Simulation summary

## PbCdHgSn2S5 (I4mm)
PET-OMAD-S (machine-learned potential) results
volume per atom: 22.6 Å3/atom

## Al<sub>2</sub>GaInN<sub>4</sub> (Pm, No. 6)
HSE06@PBE results
calculated E<sub>gap</sub>: 2.74 eV

## Al<sub>2</sub>GaIn<sub>2</sub>P<sub>5</sub> (Cm, No. 8), +1.5% (100) biaxial strain
MACE-MPA-0 (machine-learned potential) results
E(ε) − E(0): 4.811 meV per atom
mean in-plane stress (negative in compression): 2.204 GPa

## As<sub>4</sub>MoNb (Cm, No. 8)
PBEsol results
heat of formation: -0.40 eV/atom

## Ta6AlSnC4 (P-6m2)
PET-OMAD-S (machine-learned potential) results
arithmetic mean of the Voigt and Reuss shear moduli: 91.69 GPa
polycrystalline Young's modulus (Hill): 239.5 GPa
elastic stiffness constant C<sub>11</sub>: 316.9 GPa
elastic stiffness constant C<sub>12</sub>: 115.7 GPa
elastic stiffness constant C<sub>13</sub>: 170.4 GPa
elastic stiffness constant C<sub>33</sub>: 311.0 GPa

## ordered InGa0.5Al0.5O3 (Cm)
SevenNet-0 (machine-learned potential) results
heat of formation: -1.91 eV/atom

## β′-AgMg, -0.75% (111) biaxial strain
SevenNet-0 (machine-learned potential) results
E(ε) − E(0): 0.680 meV per atom
mean in-plane stress (negative in compression): -0.788 GPa

## Bi<sub>3</sub>Ge<sub>4</sub>ScTe<sub>10</sub> (Pm, No. 6), -0.75% (001) biaxial strain
r²SCAN results
longest Bi bond length in the first coordination shell: 3.683 Å
strain perpendicular to the (001) plane: 0.418 %

## O<sub>3</sub>PbTi (P4mm, No. 99), (001) plane strained biaxially by +3.6%, remaining dimensions unchanged
vdW-DF-C09 results
wavenumber of the lowest-lying optical phonon at the Brillouin zone centre (negative if imaginary): -158.3 cm^-1

## WC-type TaC (P-6m2)
PBEsol results
θ<sub>D</sub> from elastic constants: 476.7 K
lab value: TaC (NaCl type, Fm-3m): Debye temperature = 616 K (calorimetric)

## Nb2W2Mo (C2/m)
LDA results
volume per atom: 16.0 Å3/atom

## SiO2 (Pna21), +1.5% biaxial strain in the (001) plane
PBE results
volume per atom: 15.9 Å3/atom
lab value: unstrained SiO2 (P3221): volume = 12.56 Å³/atom (298 K, diffraction)

## As<sub>2</sub>Bi<sub>2</sub>Nb<sub>3</sub>Ta (Cm, No. 8)
HSE06 results
calculated E<sub>gap</sub>: 0.00 eV

## AlInMgO<sub>4</sub> (R3m, No. 160), pressurized to 3 GPa
PBE results
calculated E<sub>gap</sub>: 2.59 eV

## Cs<sub>2</sub>GeI<sub>6</sub>Pb (Fm-3m, No. 225), +1% (001) biaxial strain
PBEsol results
hole effective mass m<sub>h</sub>* harmonically averaged over directions: 0.080 mₑ
E(ε) − E(0): 1.345 meV per atom
mean in-plane stress (negative in compression): 0.476 GPa

## raspite-type O<sub>4</sub>PbW, uniaxial strain ∥ [100]: +1%, transverse dimensions constant
r²SCAN results
calculated E<sub>gap</sub>: 2.89 eV
lab value: unstrained O4PbW (P21/c): optical gap = 3.75 eV (6 K, exciton band from reflectance with Kramers-Kronig analysis)

## 3C-CGe, +1% (001) biaxial strain
GW (G0W0@PBE) results
calculated E<sub>gap</sub>: 2.09 eV

## CaLiP (P-62m, No. 189)
HSE06@PBE results
calculated E<sub>gap</sub>: 2.35 eV

## CuNi<sub>2</sub>Sn (F-43m, No. 216)
MACE-MPA-0 (machine-learned potential) results
heat of formation: -0.05 eV/atom

## InS (P63/mmc), on the lattice of InSe
PET-OMAD-S+D3(BJ) (machine-learned potential) results
B<sub>0</sub>: 14 GPa

## C<sub>2</sub>CrNb (R-3m, No. 166)
PBE results
DOS within ~0.2 eV of E<sub>F</sub>: 0.522 states/eV per atom
average band velocity magnitude at E<sub>F</sub>: 3.700 10⁵ m/s
spin polarization near E<sub>F</sub>: 29.42 %
largest atomic spin magnetic moment: 1.830 Bohr magnetons

## Nb2WMoSe8 (Pmm2)
r²SCAN results
remark: doubtful: it includes the strain energy of another functional's geometry
heat of formation: -0.81 eV/atom

## TaW (Cmmm, No. 65), -1.5% [010] uniaxial strain
PBEsol results
volume per atom: 16.5 Å3/atom

## MoO<sub>9</sub>W<sub>2</sub> (Cmmm, No. 65), -1% [010] uniaxial strain
PBEsol results
remark: doubtful: the gap is so narrow that the bands may be inverted
hole effective mass m<sub>h</sub>* harmonically averaged over directions: 1.869 mₑ